First-principles data

With HSE06+D3, we obtain for zinc blende AlAs an enthalpy of formation of -0.5 eV per atom. In the lab, it shows a formation enthalpy of -27.8 kcal/mol (298 K).
With r2SCANh, we obtain for tetragonal cesium silver telluride (CsAg₅Te₃) in No. 136 a computed minimum vertical gap between the valence and conduction bands of 0.75 eV.
With r2SCAN+rVV10, Reuss's bound at 300 K, we obtain for rock salt LaS in No. 225 a B0 of 84 GPa. Experiment gives LaS (Fm-3m) a bulk modulus of 83 GPa (fcc).
Calculations on α-Sc with revPBE yield an average volume per atom of 25 A^3/atom. In the lab, it shows a volume of 24.81 Å³/atom (diffraction).
Calculations on monoclinic titanium sulfide (TiS₃) in No. 11 with r2SCAN+rVV10, harmonic (remark: without LO-TO splitting) yield a highest optical phonon frequency at Γ of 569 1/cm. Measurements on it find a highest zone-centre phonon of 559 cm⁻¹ (Ag diatomic S-S stretch, Raman).
With PET-OMat (a learned potential that was trained on PBE), at its own relaxed structure and not DFT's, we obtain for cubic La-Ir compound LaIr₂ in No. 227 an enthalpy of formation of -0.7 eV per atom.
With BEEF-vdW, we obtain for trigonal chromium nitride (Cr₂N) in No. 162 an enthalpy of formation of -0.3 eV per atom. Measurements on it find a formation enthalpy of -30.5 kcal/mol (298 K).
Calculations on rhombohedral AgBiP₂Se₆ in No. 148 with optB88-vdW yield an enthalpy of formation of -0.2 eV per atom.
Calculations on red bronze KMo₃O₉ with r2SCAN+rVV10 yield an enthalpy of formation of -2.2 eV per atom.
With PBE0, we obtain for orthorhombic lead bismuth sulfide (PbBi₂S₄) in No. 62 (remark: it relaxed far from the starting structure) an elastic stiffness c33 of 74.7 GPa, an elastic stiffness c44 of 28.6 GPa and an elastic stiffness c66 of 10.5 GPa.
Calculations on CsCl-type YMg with r2SCAN+D4 yield a cell length a of 3.804 Å. In experiments on it, a = 3.797 Å (diffraction).
Calculations on orthorhombic rubidium copper zirconium sulfide (RbCuZrS₃) in No. 63 with r2SCAN+D3 yield an average volume per atom of 22 A^3/atom.